{"formula": "rock salt NaCl", "xc": "DFT-HSE06", "calculated Eg^dir [eV]": 6.65, "lab value": "band gap 8.6 eV (NaCl structure)"}
{"formula": "monoclinic VNp2CrO6", "sg": "P21/c, monoclinic", "xc": "DFT-r2SCAN", "calculated Eg^dir [eV]": 0.35}
{"formula": "orthorhombic BiSrO2Br", "sg": "Cmcm, orthorhombic", "xc": "DFT-HSE06", "calculated Eg^dir [eV]": 4.54}
{"formula": "Cs3As7", "sg": "R3", "xc": "DFT-HSE06", "calculated Eg^dir [eV]": 1.44}
{"formula": "tetragonal Co2BaO4", "sg": "I-4, tetragonal", "xc": "r2SCAN+U", "calculated Eg^dir [eV]": 1.19}
{"formula": "orthorhombic BiPbCsF6", "sg": "Cmcm, orthorhombic", "xc": "DFT-HSE06", "calculated Eg^dir [eV]": 5.28}
{"formula": "CsAgTe", "sg": "P63/mmc", "xc": "DFT-HSE06", "calculated Eg^dir [eV]": 1.47}
{"formula": "tetragonal LiNaS", "sg": "P4/nmm, tetragonal", "xc": "DFT-HSE06", "calculated Eg^dir [eV]": 4.20, "calculated density [g/cc]": 1.97, "ΔE vs. competing phases [meV atom⁻¹]": -8}
{"formula": "Mg3NiO4", "sg": "Pm-3m", "xc": "DFT-PBE", "calculated Eg^dir [eV]": 1.33}
{"formula": "tetragonal ReHfKO6", "sg": "P4/nmm, tetragonal", "xc": "DFT-HSE06", "calculated Eg^dir [eV]": 2.34}
{"formula": "MgGa2Te4", "sg": "I-4", "xc": "HSEsol", "calculated Eg^dir [eV]": 2.42, "calculated density [g/cc]": 5.08, "ΔE vs. competing phases [meV atom⁻¹]": -9}
{"formula": "Cu3Nb2O8", "sg": "P-1", "xc": "DFT-r2SCAN", "calculated Eg^dir [eV]": 1.14, "lab value": "Cu3Nb2O8 (P-1): band gap 2.5 eV (film, 145 nm, 295 K, UV-vis absorption edge)"}